Crystal & Symmetry & System & Functional & Remark & Result & experiment \\
\hline
LuAgP$_{2}$ & P4/nmm, #129 & - & DFT-PBEsol & - & lowest optical phonon at the zone centre (negative if imaginary) -134.9 cm⁻¹ & - \\
ordered Ta$_{0.25}$Nb$_{0.75}$S$_{2}$ & Imm2, #44 & at 3 GPa & optB88-vdW & - & density of states within about 0.4 eV of the Fermi level 0.687 states/eV per atom & - \\
Mn4Ir2Co & R-3m & - & PET-OMat-S (machine-learned potential) & - & lowest optical phonon at the zone centre (negative if imaginary) 70.66 cm⁻¹ & - \\
K$_{4}$AuI$_{2}$Cl & Cmmm, #65 & - & DFT-PBEsol & - & volume 38.8 Å³ per atom & - \\
ordered Si$_{0.125}$Ge$_{0.875}$ & P-4m2, #115 & +1.5% uniaxial strain along [001] & DFT-PBEsol & doubtful: the gap is so narrow that the bands may be crossed or inverted & calculated band gap 0.08 eV & - \\
Cd2Ru3O8 & C2/m & - & DFT-PBEsol & without LO-TO splitting & highest zone-center phonon 712 cm⁻¹ & - \\
α-Ga$_{4}$GeO$_{8}$ & C2/m, #12 & -1.5% uniaxial strain along [010] & DFT-PBEsol & - & volume 10.9 Å³ per atom & unstrained Ga4GeO8 (C2/m): volume 10.84 Å³/atom (diffraction) \\
Ti5Rh3 & Im-3m & - & DFT-PBEsol & - & bulk modulus 186 GPa & - \\
HfTa$_{2}$W$_{8}$ & C2/m, #12 & - & DFT-r2SCAN & - & bulk modulus 267 GPa & - \\
C11H24Cl6Tl2Te2 & P-1 & - & PET-MAD-S 1.6+D3(BJ) (machine-learned potential) & - & volume 13.9 Å³ per atom & - \\
CoPt$_{3}$ & P4/nmm, #129 & on the lattice of CoMn3 & r2SCAN+rVV10 & - & density of states within about 0.2 eV of the Fermi level 0.899 states/eV per atom; spin polarisation near the Fermi level -1.65 % & - \\
CsPtO6I & P312 & - & DFT-r2SCAN & - & electron effective mass 1.61 electron masses & - \\
rock-salt indium nitride & - & - & DFT-r2SCAN & - & calculated smallest direct gap 1.267 eV & InN (P63mc): band gap 0.7 eV (300 K, direct) \\
FeCo$_{6}$Ge & P-6m2, #187 & - & PET-OMat-S (machine-learned potential) & - & bulk modulus 120 GPa & - \\
Zn$_{3}$STe$_{2}$ & P3m1, #156 & - & DFT-PBEsol & doubtful: the gap is so narrow that the bands may be inverted & hole mass (harmonic mean over directions) 0.222 m_e & - \\
Tl$_{2}$SnSeTe & P2$_{1}$/m, #11 & on the lattice of K2SnSeTe & mTASK & - & median energy of the optical transitions 4.126 eV & - \\